## CaZnAl (space group P4/nmm)
MS2 results
remark: doubtful: it includes the strain energy of another functional's geometry
enthalpy of formation: -0.24 eV/atom

## CuTlSe2 (space group I-42d)
LDA results
enthalpy of formation: -0.19 eV/atom
lab value: formation enthalpy = -97.22 kJ/mol (298 K, EMF with liquid electrolyte)